[MACE-MPA-0 (machine-learned potential)] HgZnSeTe (space group R3m) (remark: without LO-TO splitting): top zone-centre optical mode = 183 cm⁻¹
[PBE+D4] rock-salt CsBr (space group Fm-3m), -1.5% biaxial strain in the (001) plane (remark: without LO-TO splitting): top zone-centre optical mode = 80 cm⁻¹; vs lab value: unstrained CsBr (Pm-3m): highest zone-centre phonon 76.39 cm⁻¹ (measured phonon dispersion)
[PET-OMat-S (machine-learned potential)] Pb2CGe (space group P3m1) (remark: without LO-TO splitting): top zone-centre optical mode = 403 cm⁻¹
[rev-vdW-DF2] Pb2Pd (space group I4/mmm) (remark: without LO-TO splitting): top zone-centre optical mode = 105 cm⁻¹
[r2SCAN] YLuCl6, sheet (remark: without LO-TO splitting): top zone-centre optical mode = 295 cm⁻¹
[PBE] hcp Rh (space group P6_3/mmc) (remark: without LO-TO splitting): top zone-centre optical mode = 238 cm⁻¹
[PBE+D3(BJ)] ordered Cd0.5Zn0.5Se (space group P3m1) (remark: without LO-TO splitting): top zone-centre optical mode = 210 cm⁻¹
[PBEsol+D3(BJ)] chalcopyrite CuGaSe2, +0.5% uniaxial strain parallel to [001] (remark: without LO-TO splitting): top zone-centre optical mode = 257 cm⁻¹; vs lab value: unstrained CuGaSe2 (chalcopyrite, I-42d): highest zone-centre phonon 273 cm⁻¹ (single crystal, E mode, Raman)
[MACE-MPA-0 (machine-learned potential)] La2FeScO6 (space group P4/mmm) (remark: without LO-TO splitting): top zone-centre optical mode = 664 cm⁻¹
[PET-OMat-S (machine-learned potential)] Ru3O4 (space group Fd-3m) (remark: without LO-TO splitting): top zone-centre optical mode = 532 cm⁻¹
[PET-OMat-S (machine-learned potential)] Hf2ZrMoO8 (space group Pmm2) (remark: without LO-TO splitting): top zone-centre optical mode = 653 cm⁻¹
[PBE+D3] BiSbTe3, free-standing 2D crystal, isotropic in-plane strain of +6% (remark: without LO-TO splitting): top zone-centre optical mode = 141 cm⁻¹
[PBEsol] MgScS2I (space group I-4m2), constrained to the MgScSe2I lattice (remark: without LO-TO splitting): top zone-centre optical mode = 299 cm⁻¹
[PET-OMat-S (machine-learned potential)] RbSn2AsBr2 (space group P-6m2) (remark: without LO-TO splitting): top zone-centre optical mode = 152 cm⁻¹
[PBE] Cs2NaLuCl6 (space group Fm-3m), constrained to the Cs2NaLaCl6 lattice (remark: without LO-TO splitting): top zone-centre optical mode = 254 cm⁻¹
[PBE+D3(BJ)] Cd2PI (space group R3m), +1.5% (0001) biaxial strain, out-of-plane dimension fixed (remark: without LO-TO splitting): top zone-centre optical mode = 299 cm⁻¹
[PBE] cubic NbN (remark: without LO-TO splitting): top zone-centre optical mode = 376 cm⁻¹
[PET-MAD-S 1.6 (machine-learned potential)] ordered InP0.5As0.5 (space group P3m1) (remark: without LO-TO splitting): top zone-centre optical mode = 319 cm⁻¹
[PBEsol] TiCo2Al (space group P4/mmm), -1.6% uniaxial strain parallel to [001] (remark: without LO-TO splitting): top zone-centre optical mode = 420 cm⁻¹
[PBE] B20 CoGe (space group P213) (remark: without LO-TO splitting): top zone-centre optical mode = 284 cm⁻¹
[PBEsol] Al3As2Sb (space group P3m1), -0.75% uniaxial strain along [0001] (remark: without LO-TO splitting): top zone-centre optical mode = 371 cm⁻¹
[PET-OMat-S (machine-learned potential)] Ga3Al3P4As2 (space group Pmm2) (remark: without LO-TO splitting): top zone-centre optical mode = 444 cm⁻¹
[r2SCAN] Co2GeSi (space group P21) (remark: without LO-TO splitting): top zone-centre optical mode = 424 cm⁻¹
[MACE-MPA-0 (machine-learned potential)] Hf3Nb2S10 (space group I4/mmm) (remark: without LO-TO splitting): top zone-centre optical mode = 274 cm⁻¹